DFT results

Calculations on BaMg(CO3)2 (R-3m) with r2SCAN+rVV10 yield a net spin moment of 0.00 μB per atom. Calculations on V2CH2 (No. 164) with r²SCAN yield a net spin moment of 0.00 μB per atom. Calculations on AgCsF6Fe (No. 15) with r²SCAN yield a maximum local moment m_max of 3.91 Bohr magnetons, a net magnetization of 0.00 T and an E(lowest non-FM order) − E(FM) of -102 meV per magnetic atom. With r²SCAN, we obtain for Eu3AsN (Pm-3m) an incompressibility of 60 GPa. Calculations on AgNaO2 (No. 15) with r²SCAN yield a volumetric mass density of 5.44 g/cm^3 and an E_hull (compound itself excluded from the hull) of 60 meV atom⁻¹. With r²SCAN, we obtain for CoGe2MnTh (No. 139) (remark: the magnetic order is undecided) a maximum local moment m_max of 3.89 Bohr magnetons, a net magnetization of 0.49 T, an absolute value of the spin polarization at EF of 22 % and an E(lowest non-FM order) − E(FM) of 3 meV per magnetic atom. With r²SCAN, we obtain for TlAuBrCl (Ima2) a formation energy of -0.66 eV/atom. Calculations on cubic barium hafnium sulfide with G₀W₀@r2SCAN yield a min. Eg^dir (G0W0, r2SCAN start) of 2.22 eV and a difference between the direct and fundamental band gaps (G0W0 from r2SCAN) of 0.43 eV. Calculations on AsGe2PtSr (No. 107) with linear response in PBEsol yield an electron-phonon coupling strength of 0.31. With r²SCAN, we obtain for the (211) surface of Ag3Al (Pm-3m) a γ_surf of 1.06 J/m². Calculations on Cs3LiBS4 (C2/m) with GGA-PBE yield a net spin moment of 0.00 μB per atom. With HSE, we obtain for La3Li3Sb4 (No. 220) a calculated bandgap energy of 0.59 eV. With GGA-PBE, we obtain for F4SrZn (No. 88) a mean atomic volume of 15.1 Å3/atom. In experiments on it, the volume is 14.42 Å³/atom (diffraction). With HSE, we obtain for K2NiF4-type O4Sr2V a calculated smallest valence-to-conduction band separation at the same k-point of 2.62 eV and a volumetric mass density of 5.20 g/cm^3. Experiment gives O4Sr2V (I4/mmm) a band gap of 0.2 eV (film, optical conductivity). With r²SCAN, we obtain for Ba3Fe2O6 (No. 8) a volumetric mass density of 4.77 g/cm^3, an E_hull (compound itself excluded from the hull) of 65 meV atom⁻¹ and a cohesive energy (E_coh) of 5.32 eV/atom. Calculations on MoNbTi (No. 164) with r²SCAN yield a maximum local moment m_max of 0.51 Bohr magnetons, a net magnetization of 0.11 T, an absolute value of the spin polarization at EF of 5 % and an E(lowest non-FM order) − E(FM) of 1 meV per magnetic atom. With GGA-PBE, we obtain for sodium iodide (No. 186) a volumetric mass density of 2.72 g/cm^3 and a cohesive energy (E_coh) of 2.43 eV/atom. In experiments on NaI (Fm-3m), the density is 3.67 g/cm³ (undoped) and the cohesive energy is 2.6 eV per atom (from formation heats). Calculations on RbMnF4 (R-3) with r2SCAN+U yield a formation energy of -2.92 eV/atom. Calculations on Cr2F6K (No. 2) with PET-OMat, harmonic (on a structure that the potential relaxed and DFT didn't) yield a wavenumber of the lowest-lying q = 0 optical phonon computed with an ML potential (negative for an unstable mode) of 37 cm^-1, a MLIP highest zone-center phonon frequency without the non-analytical correction of 569 cm^-1, a MLIP-predicted frequency of the softest cell-doubling mode (negative for an unstable mode) of 4 cm^-1, a frequency of the most unstable phonon mode with a machine-learned interatomic potential (negative, or 0 if all modes are stable) of 0 cm^-1, a maximum phonon frequency (machine-learning potential) of 618 cm^-1 and a first moment of the normalised phonon DOS from a machine-learned potential of 259 cm^-1. With r²SCAN, we obtain for CCr2Ru2 (No. 194) a formation energy of 0.11 eV/atom. With GGA-PBE, we obtain for SnTc2U (No. 194) a formation energy of -0.11 eV/atom. With r²SCAN, we obtain for InNbS2 (No. 187) a formation energy of -1.01 eV/atom. With r²SCAN, we obtain for orthorhombic sodium tantalate (No. 62) (metal: Na) a reductive stability limit versus sodium metal of 0.48 V, a theoretical Na capacity of the first reduction plateau of 133 mAh/g, an upper limit of the electrochemical stability window vs. Na of 3.54 V and a specific capacity for sodium removal in the first oxidation step of 53 mAh/g. With r²SCAN, we obtain for CClGd2 (No. 166) a mean atomic volume of 20.3 Å3/atom.